Simulation summary

According to PET-MAD-S 1.6 (machine-learned potential), ZrTe in P6̄m2 has a volume of 24.4 Å³/atom. Experimentally, it has a volume of 23.63 Å³/atom (diffraction).